* SnGe2Si2 [Cm]: MACE-MPA-0 (machine-learned potential) V/N 24.1 Å3/atom
* IrO2 [Pa-3]: DFT-r2SCAN V/N 9.7 Å3/atom; vs experiment: IrO2 (P42/mnm): volume = 10.68 Å³/atom (diffraction)
* InGa7P5As3 [Cm], -1% uniaxial strain along [010]: MACE-MPA-0 (machine-learned potential) V/N 22.5 Å3/atom
* MgZnSe2 [P3m1]: DFT-PBEsol V/N 24.3 Å3/atom
* Fe2Pt3Ni3 [P4mm], +0.75% biaxial strain in the (001) plane: MACE-MPA-0 (machine-learned potential) V/N 13.3 Å3/atom
* Ta3Ge4Si2 [C2]: DFT-PBEsol V/N 15.3 Å3/atom
* lithium zinc phosphate [I-4], +1% uniaxial strain along [001]: DFT-PBEsol V/N 11.8 Å3/atom; vs experiment: unstrained LiZnPO4 (Cc): volume = 11.97 Å³/atom (diffraction)
* ZnCdNi4O8 [F-43m], spins ferromagnetic: DFT-PBEsol V/N 10.2 Å3/atom
* face-centered cubic iridium, +1.5% biaxial strain in the (111) plane: GFN1-xTB (tight binding) V/N 15.5 Å3/atom; vs experiment: unstrained Ir (Fm-3m): volume = 14.15 Å³/atom (diffraction)
* YSc2GaN4 [I4/mmm]: PET-OMAD-S (machine-learned potential) V/N 11.7 Å3/atom
* niobium pentoxide [I4/mmm]: DFT-r2SCAN V/N 18.8 Å3/atom; vs experiment: Nb2O5 (C2/c): volume = 11.91 Å³/atom (diffraction)
* Ru4PdNi3Si4 [Pm], -0.5% uniaxial strain along [010]: PET-OMat-S (machine-learned potential) V/N 12.6 Å3/atom